Computed values

Compound, Space group, System, measured, Method, Volume [Å³ per atom]
Sn2Ge2STe3, Cm, +1% biaxial strain in the (010) plane, -, PET-MAD-S 1.6 (machine-learned potential), 29.0
IrCoAl₂, "P4/mmm, no. 123", -, -, PET-OMat-S (machine-learned potential), 12.7
Ta2O5, Pmmn, at 10 GPa, Ta2O5 (Pmmm) at ambient pressure: volume = 12.73 Å³/atom (diffraction), MACE-MPA-0 (machine-learned potential), 13.6
Ga₄AlP₅, "Imm2, no. 44", "(001) biaxial strain, ε = -1.2%", -, GFN1-xTB (tight binding), 22.0
cubic barium titanate, "Pm-3m, no. 221", at a pressure of 6 GPa, BaTiO3 (Pm-3m) at ambient pressure: volume = 13.61 Å³/atom (diffraction), DFT-PBE, 12.7
fcc gold, -, -, volume = 16.96 Å³/atom (diffraction), DFT-PBE, 18.2
Ba₃BPO₃, "P6₃/mmc, no. 194", -, volume = 22.13 Å³/atom (diffraction), DFT-r2SCAN, 22.4
KMgAs, "P4/nmm, no. 129", "(100) biaxial strain, ε = +3%", -, DFT-PBE, 28.9